First-principles data

- tetragonal GeP (I4mm), (110) surface, 10.0 Å film: DFT-PBEsol surface energy γ 0.66 J m⁻²
- tetragonal Sc₄MoAl₃ (I4/mmm, #139), Ti_Sc, doped with 12.5% titanium: TM (remark: doubtful: the average over energy may be far from the value at the Fermi level itself, and can even change the other way) DOS near E_F (about ±0.4 eV) 0.529 states/eV per atom
- Be8Se5O3 (Cm): DFT-PBEsol heat of formation -1.28 eV atom⁻¹
- tetragonal SrLa₃Zn₂ (P4/mmm, #123): HSEsol theoretical E_g 0.00 eV
- NbMo3 (P4/mmm), neutral Mo vacancy (next to 8 Mo), 32-atom cell, Nb-rich: DFT-PBEsol E_f 4.15 eV
- tetragonal VNi (P4/nmm, #129), neutral Ni_V, calculated in a cell of 32 atoms: r2SCAN+rVV10 DOS near E_F (about ±0.4 eV) 0.881 states/eV per atom, spin polarisation near the Fermi level -1.14 %, total spin magnetic moment of the cell 3.025 μB, largest single-site spin moment (m_max) 0.782 μB
- tetragonal CdZn₂O₃ (I4̄m2, #119), (1 0 0) facet, 5.0 Å thin film: DFT-HSE06 theoretical E_g 2.20 eV
- tetragonal BaMgAsH (P4/nmm, #129), (1 0 0) facet, 11.0 Å thin film: BEEF-vdW VBM depth below vacuum 4.01 eV
- tetragonal Cr₄Fe₅ (I4/mmm, #139): mBEEF magnetization M 1.20 μ_B/atom
- tetragonal BaIr₂As₂ (I4/mmm, #139), (1 0 0) facet, 6.1 Å thin film: optB88-vdW (remark: doubtful: it includes the strain energy of another functional's geometry) surface energy γ 1.28 J m⁻²
- tetragonal Ca₄MgGa₃ (P4/mmm, #123), Ge_Ga (site 1 of 3), substitution level 1/12: DFT (LDA) DOS near E_F (about ±0.4 eV) 0.494 states/eV per atom
- tetragonal Sc₈MnFeAl₆ (I4/mmm, #139): DFT-r2SCAN magnetization M 0.26 μ_B/atom
- LiCN (Pnma), (110) surface, 10.1 Å film: DFT-PBEsol VBM depth below vacuum 7.30 eV
- orthorhombic InGa₃As₄ (Pmm2, #25), Ge_In, substitution level 1/4: DFT-r2SCAN cell length a 4.069 Å, lattice constant b 8.166 Å, c 5.782 Å, average nearest-neighbor distance at the 4-coordinate dopant site 2.518 Å, atomic volume change ΔΩ/Ω_0 -0.315 %
- trigonal NbW₄Mo (P3m1, #156): DFT-r2SCAN cell length a 4.508 Å, c 5.503 Å
- Nb₂CuC MAX phase: DFT-r2SCAN cell length a 3.130 Å, c 13.17 Å, density 7.769 g/cc, mean nearest-neighbour (NN) spacing 2.321 Å, shortest nearest-neighbor distance 2.177 Å; vs experimental value: a = 3.153, c = 13.587 Å (powder, X-ray diffraction)
- hexagonal YIr₆Ge₃Si (P6̄m2, #187), neutral V_Ir (12-fold site), calculated in a cell of 33 atoms: DFT-r2SCAN DOS near E_F (about ±0.4 eV) 0.340 states/eV per atom
- rhombohedral Cu₃VSeS₃ (R3m, #160): DFT-r2SCAN heat of formation -0.70 eV atom⁻¹
- Hf3TiP4 (P3m1), (11-20) surface, 7.2 Å film: r2SCAN+SOC (remark: doubtful: it includes the strain energy of another functional's geometry) surface energy γ 1.78 J m⁻²
- monoclinic Mo₂SSe₂Te (Cm, #8), nanosheet, layer count 1: rVV10 heat of formation -0.47 eV atom⁻¹
- Sr2AuIn3 (Cm), Cd substituting for In (site 3 of 3), 1 in 12: DFT-PBEsol DOS near E_F (about ±0.4 eV) 0.476 states/eV per atom
- orthorhombic MgZn₂S₂Te (Imm2, #44), (1 0 0) facet, 8.0 Å thin film: DFT-r2SCAN electron affinity (EA) 3.24 eV
- orthorhombic Rb₂ZnGe (Cmcm, #63): DFT-HSE06 theoretical largest gap near E_F 0.764 eV, theoretical electronic gap between occupied and empty levels 0.764 eV
- rhombohedral Ru₃Sn₂S₂ (R3̄m, #166), neutral Sn_Ru, calculated in a cell of 28 atoms: DFT-r2SCAN DOS near E_F (about ±0.4 eV) 0.577 states/eV per atom